Calculated properties

formula & space group & case & method & result & observed \\
\hline
chalcopyrite InGaP$_2$ & - & - & OFR2 & calculated E$_g$^dir 1.292 eV & InGaP2 (alloy, F-43m): band gap = 1.9 eV (295 K) \\
BiGaO3 & Pcca & -0.75% biaxial strain in the (010) plane & DFT-r2SCAN & a-axis length 5.391 Å; unit-cell parameter b 5.173 Å; c lattice constant 9.895 Å; theoretical density 7.864 g/cm3; mean NN distance 1.917 Å; smallest first-neighbour distance of gallium 1.846 Å & BiGaO3 (Pcca): a = 5.416, b = 5.133, c = 9.937 Å (time-of-flight neutron powder diffraction, on the paper's own axes) \\
Rb$_3$Sc$_3$TeSe$_5$ & Cm, monoclinic & - & DFT-PBEsol & m$_h$* (harmonic average over directions) 0.356 m0; G$_H$ 24.71 GPa; Young's modulus (Voigt–Reuss–Hill average) 61.62 GPa; highest Γ-point phonon frequency of the simulation cell 264.5 cm⁻¹; enthalpy of mixing ΔH$_{mix}$ from the R$\bar{3}$m end members RbScTe$_2$ and RbScSe$_2$ 9.459 meV per atom; ν$_{VRH}$ 0.247 & - \\
NiAs-type barium monoxide & - & uniaxial [1$\bar{1}$00] strain of +1.2% & SG4 & lowest zone-centre optic mode frequency (negative when imaginary) 79.77 cm⁻¹; average ε$_∞$ 4.680; long-wavelength index of refraction (isotropic average) 2.163 & unstrained BaO (Fm-3m): electronic permittivity = 3.9 (from n squared), refractive index = 1.98 (at 589.3 nm, 293 K) \\
CsKMnF$_2$Cl$_4$ & I$\bar{4}$m2, tetragonal & - & DFT-PBEsol & average volume per atom 25 Å^3/atom & - \\
Na$_2$SrSnCl$_6$ & R3, rhombohedral & - & DFT-r2SCAN & formation energy from the elements -2.0 eV per atom & - \\
NiAl & Pmmn & - & LDA (VWN) & mean density of states in a window of roughly ±0.4 eV centred on E$_F$ 0.444 states/eV per atom & - \\
Cu2ScLaO2Te2 & P4mm & - & DFT-PBEsol & theoretical density 6.875 g/cm3; mean NN distance 2.405 Å; a-axis length 3.946 Å; c lattice constant 9.280 Å; average distance from the La site to its 4 nearest neighbors 2.367 Å & - \\